First-principles data

formula & space group & case & experiment & method & remark & result \\
\hline
RhPtGa4 & P4/mmm & Zn substituting for Ga, 1 in 16 & - & PBEsol & - & lattice constant a 4.126 Å; lattice constant c 5.945 Å; mean distance from the doped site to its 10 nearest neighbours 2.775 Å; change in volume per atom -0.201 % \\
Co2AgCu & I4/mmm & Ni substituting for Cu, 1 in 9 & - & PBEsol & - & lattice constant a 3.559 Å; lattice constant c 7.748 Å; mean distance from the doped site to its 12 nearest neighbours 2.578 Å; change in volume per atom -0.281 % \\
monoclinic Zr$_3$HfCN$_2$ & C2 & - & - & r²SCAN & - & lattice constant a 6.481 Å; lattice constant b 9.341 Å; lattice constant c 4.584 Å; density 8.321 g/cm³; mean distance to the nearest neighbour 2.250 Å; mean distance from C to its 6 nearest neighbours 2.310 Å \\
Sb2STe2 & R-3m & Cd substituting for Sb, 1 in 14 & - & r²SCAN+D3(BJ) & - & lattice constant a 4.140 Å; lattice constant c 29.82 Å; mean distance from the doped site to its 6 nearest neighbours 2.887 Å; change in volume per atom -0.936 % \\
orthorhombic Al$_3$Pt & Cmcm & - & - & r²SCAN & - & lattice constant a 3.792 Å; lattice constant b 8.794 Å; lattice constant c 7.817 Å \\
MgHgZn2S4 & I-42m & Sb substituting for S, 1 in 16 & - & r²SCAN & - & lattice constant a 5.547 Å; lattice constant c 11.58 Å; mean distance from the doped site to its 4 nearest neighbours 2.645 Å; change in volume per atom 2.267 % \\
RuO2 & Pa-3 & - & a = 4.859 Å (time-of-flight neutron powder diffraction); RuO2 (rutile, P42/mnm): density = 6.97 g/cm³ & r²SCAN & - & lattice constant a 4.844 Å; density 7.777 g/cm³; mean distance to the nearest neighbour 1.983 Å; mean distance from Ru to its 6 nearest neighbours 1.983 Å \\
BaMgB2O5 & C2, no. 5 & - & - & r²SCAN & - & lattice constant a 6.407 Å; lattice constant b 9.219 Å; lattice constant c 4.035 Å \\
MoAl5 & C2/c & - & - & r²SCAN & - & lattice constant a 8.493 Å; lattice constant b 4.901 Å; lattice constant c 9.185 Å \\
SrPt3P & C2/m & La substituting for Sr, 1 in 6 & - & r²SCAN & - & lattice constant a 8.277 Å; lattice constant b 8.274 Å; lattice constant c 5.409 Å \\
Zr6CuAs2 & P-62m & - & - & r²SCAN & - & lattice constant a 7.449 Å; lattice constant c 3.701 Å; density 7.103 g/cm³; mean distance to the nearest neighbour 2.770 Å; shortest distance between two atoms 2.629 Å \\
anatase TiO$_2$ & - & La dopant on a Ti site, 1 out of 10 & - & r²SCAN & - & lattice constant a 3.821 Å; lattice constant c 10.08 Å; mean distance from the doped site to its 6 nearest neighbours 2.316 Å; change in volume per atom 7.590 % \\
NbIr & Pmma & Ti substituting for Nb (site 2 of 2), 1 in 12 & - & r²SCAN & - & lattice constant a 13.70 Å; lattice constant b 2.866 Å; lattice constant c 4.831 Å; mean distance from the doped site to its 12 nearest neighbours 2.811 Å; change in volume per atom -0.376 % \\
Ba4Te2PS7 & Cm & middle pair & - & HSE06 & - & lattice constant a 14.49 Å; lattice constant b 13.35 Å; lattice constant c 9.519 Å; shortest distance between the two P atoms 4.260 Å \\
La2W2O9 & P-1 & Sc substituting for W (5-fold site), 1 in 4 & - & HSE06 & - & lattice constant a 7.027 Å; lattice constant b 7.550 Å; lattice constant c 7.384 Å; mean distance from the doped site to its 5 nearest neighbours 2.030 Å; change in volume per atom 2.094 % \\
MgSe2 & R-3m & - & - & r²SCAN & - & lattice constant a 4.168 Å; lattice constant c 14.78 Å \\
tetragonal GaNi$_5$As & P4/mmm & - & - & r²SCAN & - & lattice constant a 3.627 Å; lattice constant c 6.334 Å \\
monoclinic Zr$_3$HfS$_6$Se$_2$ & P2/m & - & - & r²SCAN+D3(BJ) & - & lattice constant a 6.386 Å; lattice constant b 3.692 Å; lattice constant c 11.92 Å; β of the conventional cell 90.13 ° \\
tetragonal NiCrCaAs$_2$ & I$\bar{4}$m2 & Cu dopant on a Cr site, 1 out of 5 & - & r²SCAN & doubtful & lattice constant a 3.898 Å; lattice constant c 11.89 Å; mean distance from the doped site to its 4 nearest neighbours 2.405 Å; change in volume per atom -1.201 % \\
tetragonal AlNiTi$_2$ & P4/mmm & - & - & r²SCAN & - & lattice constant a 2.793 Å; lattice constant c 7.481 Å \\
rock-salt HoSb & - & - & a = 6.13 Å (NaCl type) & PBEsol & - & lattice constant a 6.127 Å; density 8.278 g/cm³; mean distance to the nearest neighbour 3.064 Å; shortest distance between two atoms 3.064 Å \\
tetragonal Ni$_3$PtY$_2$Si$_4$ & P$\bar{4}$m2 & Pb dopant on a Si site (site 1 of 3), 1 out of 16 & - & r²SCAN & - & lattice constant a 4.003 Å; lattice constant c 9.692 Å; mean distance from the doped site to its 4 nearest neighbours 2.485 Å; change in volume per atom 2.357 % \\
tetragonal Ni$_6$MnCr & P4/mmm & - & - & r²SCAN & - & lattice constant a 3.533 Å; lattice constant c 7.084 Å \\
GaAl2B3N6 & Pm & - & - & HSE06 & - & lattice constant a 4.984 Å; lattice constant b 2.819 Å; lattice constant c 6.886 Å \\